First-principles data

Pd6NiAu in P4/mmm, collinear AFM, moments changing sign from one (100) plane to the next
functional: DFT (r2SCAN)
remark: doubtful
magnetic moment: 0.0 μB/atom

Cs3RbRhO4 in Cm
functional: hybrid DFT (HSE06)
magnetic moment: 0.3 μB/atom

FeSn5 in I4/mcm
functional: HSE12
magnetic moment: 0.5 μB/atom

UCoGa in P-62m
functional: GAM
remark: doubtful
magnetic moment: 0.6 μB/atom
lab value: saturation moment per atom 0.1867 μB (1.8 K, spontaneous magnetisation along c)

KTiTe2 in R3m, at the lattice parameters of KZrTe2
functional: DFT (PBEsol)
magnetic moment: 0.2 μB/atom

VW3Se7Te in P3m1
functional: rVV10
magnetic moment: 0.1 μB/atom

LuMn2Ge2 in I4/mmm
functional: vdW-DF2
magnetic moment: 0.9 μB/atom

SrMg2NiF8 in P2/m
functional: HISS
magnetic moment: 0.2 μB/atom

MnIr2Sn in Fm-3m, at the lattice parameters of MnIr2Ga
functional: AM05
magnetic moment: 1.2 μB/atom

RuAg3Co2 in P3m1
functional: DFT (r2SCAN)
magnetic moment: 0.8 μB/atom

CoNiCuAl in P4mm
functional: DFT (PBEsol)
magnetic moment: 0.4 μB/atom

Nb2CoMo6 in C2/m
functional: DFT (r2SCAN)
magnetic moment: 0.3 μB/atom

Co2NiAl in P4/mmm
functional: PBEsol+SOC
magnetic moment: 0.7 μB/atom

Sc3FeO6 in Cmc2_1, FM
functional: MS0
magnetic moment: 0.5 μB/atom

CoPt7 in Fm-3m, under biaxial strain of -2% in the (001) plane
functional: r²SCAN+SOC
remark: doubtful
magnetic moment: 0.5 μB/atom

Rb2NiCl5 in I4mm
functional: hybrid DFT (HSE06)
magnetic moment: 0.1 μB/atom

MnVRh10 in Imm2
functional: OFR2
remark: not the ground state
magnetic moment: 0.1 μB/atom

Ti6Fe2Co3Ir in I4mm, under biaxial strain of -3% in the (110) plane
functional: DFT (PBEsol)
magnetic moment: 0.2 μB/atom

FeCo2Ni in I-4m2, under biaxial strain of +0.8% in the (001) plane
functional: hybrid DFT (HSE06)
magnetic moment: 1.9 μB/atom

Mn5Ga2Ge in I-4m2
functional: HSE12s
remark: not the ground state
magnetic moment: 0.0 μB/atom

CaReF6 in R-3, [0001] axis strained by -2.4%, remaining dimensions unchanged
functional: DFT-LDA
magnetic moment: 0.4 μB/atom

Mn4GeTe5 in R-3m
functional: DFT (PBEsol)
remark: not the ground state
magnetic moment: 1.8 μB/atom

cuprous ferrite in P6_3/mmc, parallel spin configuration
functional: MN15-L
magnetic moment: 1.2 μB/atom
lab value: CuFeO2 (delafossite, rhombohedral, R-3m): saturation moment per atom 1.25 μB (powder, in a saturating field, 8 K, pulsed-field magnetization)

CrAu3 in Pm-3m, spins 120° spiral
functional: DFT (r2SCAN)
magnetic moment: 0.0 μB/atom